Computed values

ordered Ge0.625Si0.375 (space group Pmm2, No. 25), under uniaxial strain of +1.5% in the [100] direction, other dimensions fixed; MACE-MPA-0 (machine-learned potential); strain energy 2.125 meV atom⁻¹; tension-positive uniaxial stress 2.017 GPa
HfTiSn3S5Se5 (space group P3m1, No. 156), -2.25% (0001) biaxial strain; PBE+D3(BJ); strain energy 10.99 meV atom⁻¹; mean in-plane normal stress in the tension-positive convention -3.424 GPa
Ta3SbO10 (space group Pmm2, No. 25); DFT (PBE); electron band mass 0.62 m0
Cu7Al (space group R-3m, No. 166), -1.6% (11-20) biaxial strain; GFN1-xTB (tight binding); volume per atom 15 Å³/atom
BaSrHfZrO6 (space group P2/m), at 8 GPa; SCAN; reciprocal of the direction-averaged inverse hole effective mass 1.216 m0
In2S2Te (space group I4/mmm); LAK; DOS near E_F (about ±0.2 eV) 0.773 states/eV per atom
Mg2TiGeO6 (space group R3, No. 146), -1% (0001) biaxial strain; DFT-LDA; computed band gap 3.3 eV
Zn3S2Se (space group I-4m2, No. 119); Stillinger-Weber (force field) (remark: without LO-TO splitting); highest Γ-point phonon frequency 456 1/cm
lisitsynite (KBSi2O6), at a pressure of 3 GPa; DFT (PBEsol); volume per atom 12 Å³/atom [measured: KBSi2O6 (P212121) at ambient pressure: volume = 12.23 Å³/atom (diffraction)]
HfTaC2 (space group P4/mmm, No. 123); TPSS; formation energy -0.9 eV atom⁻¹
Hf2CN (space group R-3m), -0.75% uniaxial strain along [0001]; revPBE; DOS near E_F (about ±0.2 eV) 0.225 states/eV per atom
Se (selenium) (space group P3121, No. 152); DFT-LDA; computed band gap 0.4 eV [measured: band gap = 1.8 eV (298 K)]
diamond-cubic Ge (space group Fd-3m); PBEsol+SOC; DOS near E_F (about ±0.2 eV) 0.021 states/eV per atom
La2Au2GeIn (space group P3m1); r2SCAN meta-GGA; DOS near E_F (about ±0.2 eV) 0.544 states/eV per atom
ordered Al0.75Ga0.25N (space group Pm-3m, No. 221), at a pressure of 3 GPa; PET-OMat-S (machine-learned potential); volume per atom 9 Å³/atom
ZrC (zirconium carbide) (space group P63mc, No. 186); PET-OMat-S (machine-learned potential); volume per atom 15 Å³/atom [measured: ZrC (Fm-3m): volume = 12.98 Å³/atom (298 K, diffraction)]